Calculated properties

trirutile MgTa2O6(001) (9.2 Å slab) was studied in DFT (PBEsol), where its ionization potential equals 7.60 eV. Within rSCAN, a sheet of YCl3 (C2/m) (2 layers) is found to have an ionization potential of 8.71 eV. Within HSE06@PBE, an ultrathin sheet of BiSbSeTe2 (R3m) (2 layers thick) (remark: doubtful) is found to have an ionization potential of 5.09 eV. A (11-20) slab of gallium aluminum nitride GaAlN2 (P3m1) (9.4 Å slab) was studied in DFT (PBE), where its ionization potential equals 5.82 eV. Within r2SCAN+rVV10, the (100) surface of Mg4ZnO5 (C2/m) (8.6 Å film) is found to have an ionization potential of 4.47 eV. Within DFT (PBEsol), Si3GeSn2(100) (I-4m2) (H-terminated 6.2 Å slab) is found to have an ionization potential of 4.60 eV. A (010) slab of tin silicide SnSi5 (Imm2) (H-terminated 5.9 Å slab) was studied in HSE06@PBE, where its ionization potential equals 4.68 eV. Within vdW-DF-cx, wurtzite ZnO(10-10) (5.7 Å slab) is found to have an ionization potential of 5.98 eV. Measurements on it find an ionisation energy of 8 eV ((10-10) face). SnSiO4(100) (P-421m) (8.9 Å slab) was studied in DFT-LDA, where its ionization potential equals 7.72 eV. A (10-10) slab of strontium magnesium hydride Sr2MgH6 (P-3m1) (18.7 Å slab) was studied in PBE+D3(BJ), where its ionization potential equals 2.86 eV. A sheet of GaS (R3m) (2 layers) was studied in PBE0@PBE, where its ionization potential equals 6.81 eV. Experimentally, GaS (P63/mmc) has an ionisation energy of 6.5 eV (ultraviolet photoemission in ultrahigh vacuum). cubic BaF2(111) (3.6 Å slab) was studied in DFT-LDA, where its ionization potential equals 7.45 eV. Within BLYP+D3(BJ), the (010) surface of Ga3As2Sb (Imm2) (12.3 Å film) is found to have an ionization potential of 4.21 eV. Within DFT (PBEsol), an ultrathin sheet of hafnium zirconium selenide HfZrSe6 (remark: doubtful) is found to have an ionization potential of 5.16 eV. Within HSE06@PBE, a (11-20) surface slab of Ga2AlP2Sb (around 8 Å in thickness, indices relative to the ordered structure's axes, outermost Sb exchanged for Bi) is found to have an ionization potential of 5.13 eV. An ultrathin sheet of tungsten oxide WO2 (P63/mmc) (2 layers thick) was studied in DFT (PBE), where its ionization potential equals 6.31 eV.